Experiment gives BiAgCs2Br6 (Fm-3m) a Young's modulus of 22.6 GPa, a C11 of 40.2 GPa (single crystal, 293 K, Brillouin light scattering) and a C12 of 19.4 GPa (single crystal, 293 K, Brillouin light scattering). optB86b-vdW gives BiAgCs2Br6 (space group Fm-3m, cubic) an isotropic shear modulus of 10.0 GPa, an orientation-averaged Young's modulus of 26.7 GPa, an aggregate Poisson's ratio of 0.331, an elastic stiffness coefficient c11 of 45.9 GPa, an elastic stiffness coefficient c12 of 16.5 GPa and an elastic stiffness coefficient c13 of 16.5 GPa.
As measured, Cu2GeS3 (Cc) has a longitudinal speed of sound of 5.66 km/s (298 K, ultrasonic) and a Debye temperature of 254 K (300 K). DFT-PBEsol predicts that monoclinic Cu2GeS3 (space group Cc, monoclinic) has a speed of sound for longitudinal waves of 5.42 km s⁻¹, a transverse sound velocity of 2.82 km s⁻¹ and a Debye temperature of 355 K.
DFT-HSE06 gives scheelite ZrGeO4 a formation enthalpy of -2.7 eV per atom.
Experiment gives PdSe (B34, P42/m) a band gap of 0.2 eV (polycrystal, thermal gap, n-type). r²SCAN+rVV10 gives PdSe (space group P42/mbc) a theoretical band gap Eg of 0.3 eV.
Measurements on NaB3O5 (P21/c) find a volume of 11.12 Å³/atom (diffraction). vdW-DF3-opt2 gives NaB3O5 (space group P21/c, monoclinic) a mean atomic volume of 11 Å³/atom.
r²SCAN0 gives vacancy-ordered double perovskite SnCs2Br6 (space group Fm-3m, cubic) a mean atomic volume of 37 Å³/atom.
When PtFe3 (Pm-3m) is measured, a = 3.727 Å. OFR2 predicts that L12 PtFe3 has an a of 3.699 Å.
optB88-vdW predicts that GaMnFe2 (space group Fm-3m, cubic) has a mean atomic volume of 11 Å³/atom.
In experiments on TiOCl (Pmmn), the bulk modulus is 31 GPa (orthorhombic layered oxyhalide, ambient-pressure phase, 300 K, synchrotron x-ray powder diffraction). r²SCAN+D4 predicts that TiOCl (space group Pmmn, orthorhombic) has a bulk modulus B of 37 GPa.
In experiments on Eu3S4 (I-43d), a = 8.533 Å (Th3P4 type). rev-vdW-DF2 gives Eu3S4 (space group I-43d, cubic) an a of 8.503 Å.
When MnF2 (P42/mnm) is measured, the bulk modulus is 89.44 GPa (rutile, 293 K, adiabatic, Hill average of single-crystal constants, pulse ultrasonic). r²SCAN+U gives rutile MnF2 a bulk modulus B of 94 GPa.
Measurements on SnMnNi2 (Fm-3m) find a saturation moment per atom of 1.05 μB (L2_1 Heusler). vdW-DF-cx predicts that full-Heusler SnMnNi2 has a net magnetic moment μ of 1.0 μB per atom.